Simulation summary

formula  space group  case  method  remark  result  observed
CaMoAsO6  P312  on the lattice of BaMoAsO6  GGA-PBEsol  -  minimum optical phonon frequency ω_min at the Γ point (imaginary modes negative) -51.66 cm^-1  -
h-BN  P63/mmc  +1.5% shear strain between [11-20] and [1-100]  HISS  -  calculated bandgap 6.17 eV  unstrained BN (hexagonal, P63/mmc): band gap = 5.8 eV (298 K)
C2 Cu1 N2 S2  P-1, #2  -  r²SCAN+D3(BJ)  not the ground state  highest spin moment of any atom 0.536 μ_B  ordered moment = 0.3 μB (for Cu, at 1.4 K, by neutron diffraction, on a powder)
Ir1 Pt1 Sm1  Imma, #74  -  r²SCAN  -  electronic DOS in a window of about ±0.2 eV centered on the Fermi energy 1.375 states/eV per atom; spin polarization ratio near the Fermi energy 71.26 %; highest spin moment of any atom 5.540 μ_B  -